Computed values

## chromium(II) sulfide (CrS) [C2/c]
r2SCAN+D3 results
remark: D3 may have made this false
formation enthalpy: -0.95 eV atom⁻¹
expt.: formation enthalpy -155.65 kJ/mol (monoclinic, 298 K)

## KInS2 [C2/c]
r2SCAN+D4 results
formation enthalpy: -1.16 eV atom⁻¹

## rhenium trichloride (ReCl3) [R-3m]
BEEF-vdW, with its ensemble's spread results
formation enthalpy: -0.77 eV atom⁻¹
expt.: formation enthalpy -263.8 kJ/mol (298 K)

## copper aluminate spinel
PBE results
formation enthalpy: -2.23 eV atom⁻¹
expt.: formation enthalpy -1824 kJ/mol (powder, DSC of the reaction with CO)

## samarium aluminate perovskite
revPBE+D3 results
formation enthalpy: -3.29 eV atom⁻¹
expt.: formation enthalpy -3.7104 eV/atom (perovskite, 298 K)

## rocksalt barium sulfide [Fm-3m]
r2SCAN-L results
formation enthalpy: -2.35 eV atom⁻¹
expt.: formation enthalpy -443.5 kJ/mol (NaCl type, 298 K)

## orthorhombic europium manganite
HSEsol results
formation enthalpy: -2.61 eV atom⁻¹

## erbium disilicide (ErSi2) [P6/mmm]
RPBE results
formation enthalpy: -0.45 eV atom⁻¹

## MnGa4 [Im-3m]
rVV10 results
formation enthalpy: -0.15 eV atom⁻¹

## alpha-PbAlO(BO3)
BEEF-vdW results
formation enthalpy: -2.33 eV atom⁻¹

## PbFeO(BO3) [Pnma]
r2SCAN+rVV10, corrected for spin-orbit coupling results
formation enthalpy: -1.91 eV atom⁻¹

## cotunnite-type barium hydride, at the r2SCAN geometry
RPA results
formation enthalpy: -0.62 eV atom⁻¹
expt.: formation enthalpy -40.8 kcal/mol (298 K)

## KInSe2 [C2/c]
r2SCAN+D3 results
formation enthalpy: -1.11 eV atom⁻¹

## rubidium graphite (RbC8) [Fddd]
HSE06 results
formation enthalpy: -0.03 eV atom⁻¹
expt.: formation enthalpy -11.6 kcal/mol (298 K)

## α-yttrium trialuminide
r2SCAN+rVV10 results
formation enthalpy: -0.47 eV atom⁻¹
expt.: formation enthalpy -185.6 kJ/mol (Calvet calorimetry)

## Re2P [Pnma]
r2SCAN0 results
formation enthalpy: -0.42 eV atom⁻¹

## β-potassium hexafluoroaluminate [I4/m]
r2SCANh results
formation enthalpy: -3.47 eV atom⁻¹
expt.: K3AlF6 (I41/a): formation enthalpy -3330 kJ/mol (298 K, thermochemical tables)

## ottemannite tin sesquisulfide [Pnma]
r2SCAN+rVV10 results
formation enthalpy: -0.52 eV atom⁻¹
expt.: formation enthalpy -263.6 kJ/mol (orthorhombic, 298 K)

## trinickel phosphide (Ni3P) [I-4]
OFR2 results
formation enthalpy: -0.42 eV atom⁻¹
expt.: formation enthalpy -210 kJ/mol (298 K, thermochemical tables)

## Rb2In2(Te4O10)(TeO3)2 [P-1]
MS2 results
formation enthalpy: -1.33 eV atom⁻¹

## BaTiSi3O9 [P-6c2]
revPBE results
formation enthalpy: -2.79 eV atom⁻¹

## Pd2In3 [P-3m1]
PBEsol results
formation enthalpy: -0.51 eV atom⁻¹
expt.: formation enthalpy -285 kJ/mol (300 K, high-temperature direct drop calorimetry)

## orthorhombic sodium tetrafluoroborate
PBEsol results
formation enthalpy: -2.97 eV atom⁻¹
expt.: formation enthalpy -1843.5 kJ/mol (298 K)

## half-Heusler HfPdSn
BLYP results
formation enthalpy: -0.64 eV atom⁻¹

## Ca3Cr2Si3O12 [Ia-3d]
HSEsol results
formation enthalpy: -3.06 eV atom⁻¹
expt.: formation enthalpy -6034.6 kJ/mol (uvarovite, 298 K)

## Tl6SI4 [P4/mnc]
optB88-vdW results
formation enthalpy: -0.61 eV atom⁻¹
expt.: formation enthalpy -595 kJ/mol (at 298 K, by electromotive force measurements)

## Na2CdGe2Se6 [Cc]
vdW-DF3-opt2 results
formation enthalpy: -0.57 eV atom⁻¹

## KSb5S8 [Pc]
r2SCAN+D3 results
formation enthalpy: -0.49 eV atom⁻¹

## yttrium hexaboride (YB6) [Pm-3m]
r2SCAN+D4 results
formation enthalpy: -0.47 eV atom⁻¹

## RbPb2Cl5 [P2_1/c]
r2SCAN+rVV10 results
formation enthalpy: -1.70 eV atom⁻¹

## CuSO4 [Pnma]
HSE06+D3 results
formation enthalpy: -1.22 eV atom⁻¹
expt.: formation enthalpy -771.4 kJ/mol (orthorhombic)

## strontium peroxide (SrO2) [I4/mmm]
SCAN results
formation enthalpy: -2.11 eV atom⁻¹
expt.: formation enthalpy -156.4 kcal/mol (single crystal, 298 K)